* PtAu (space group R-3m): DFT-r2SCAN intrinsic (phonon-limited) resistivity along the easy transport direction at 300 K 3.17 micro-ohm cm, resistivity anisotropy ρ_max/ρ_min 1.50, Ziman resistivity ρe-ph at T = 77 K (r²SCAN) 0.82 micro-ohm cm, temperature coefficient of resistivity (TCR) due to electron-phonon scattering at 300 K, calculated with r2SCAN 0.346 % per K, Drude mean free time of electrons at 300 K from the r2SCAN functional 24.2 fs, plasma energy ħω_p (r2SCAN) 7.03 eV
* Zr₂AsPo₂ (space group R3̄m, no. 166): DFT-r2SCAN intrinsic (phonon-limited) resistivity along the easy transport direction at 300 K 39.45 micro-ohm cm, resistivity anisotropy ρ_max/ρ_min 6.15, Ziman resistivity ρe-ph at T = 77 K (r²SCAN) 9.37 micro-ohm cm, temperature coefficient of resistivity (TCR) due to electron-phonon scattering at 300 K, calculated with r2SCAN 0.36 % per K, Drude mean free time of electrons at 300 K from the r2SCAN functional 7.8 fs, plasma energy ħω_p (r2SCAN) 3.38 eV
* NaPd2In (space group I4/mmm): DFT-PBEsol intrinsic (phonon-limited) resistivity along the easy transport direction at 300 K 2.77 micro-ohm cm, resistivity anisotropy ρ_max/ρ_min 2.35, electrical resistivity of a square nanowire 8 nm wide at 300 K 11.0 micro-ohm cm
* NbN (space group P6̄2m, no. 189): DFT-PBEsol intrinsic (phonon-limited) resistivity along the easy transport direction at 300 K 15.16 micro-ohm cm, resistivity anisotropy ρ_max/ρ_min 1.09, phonon contribution to the electrical resistivity at 77 K (Ziman formula) 1.02 micro-ohm cm, temperature coefficient of the phonon-limited resistivity at 300 K 0.46 % per K, Drude relaxation time at 300 K 32.0 fs, DFT-PBEsol intraband plasma frequency 3.13 eV; vs expt.: NbN (Fm-3m): plasma energy 8.89 eV (film, Drude-Lorentz fit to a published dielectric function)